triclinic CaBi6V4O20 in P-1, no. 2 / DFT-r2SCAN / distance to the next valence band 0.15 eV
tetragonal HfTi2Pd9 in P4/mmm, no. 123 / DFT-r2SCAN / quadrupole coupling size (Ti) 2.47 MHz / highest NQR line (Ti) 0.530 MHz
Y3PdAu2 in P4/mmm / DFT-r2SCAN / wavelength (dip in reflectance) 450 nm / reflectance (dip in reflectance) 24 %
Y5HfRh6 in Immm / DFT-r2SCAN / permittivity at 633 nm (ε1) -3.8 / permittivity at 633 nm (ε2) 10
orthorhombic Cu3ZnGa in Cmcm, no. 63 / DFT-r2SCAN / formation energy -0.06 eV per atom
tetragonal ZrTaAs in I4/mmm, no. 139 / DFT-r2SCAN / formation energy -0.86 eV per atom
orthorhombic AgInSe2 / r²SCAN+rVV10 / bulk over shear modulus 4.28 / longitudinal sound speed 3.49 km/s / transverse sound speed 1.47 km/s / mean sound speed 1.66 km/s / Debye temperature 164 K / minimum lattice thermal conductivity 0.39 W/(m K); vs experiment: AgInSe2 (I-42d): longitudinal speed of sound = 3.3 km/s (by ultrasonic resonance interference, on a polycrystal), transverse speed of sound = 1.51 km/s (by ultrasonic resonance interference, on a polycrystal), mean speed of sound = 1.707 km/s (polycrystal); AgInSe2 (chalcopyrite, I-42d): Debye temperature = 138 K (single crystal)
Ag5Zn2Ga2 in P-1 / DFT-r2SCAN / quadrupole coupling size (Ga) 11.8 MHz / highest NQR line (Ga) 5.96 MHz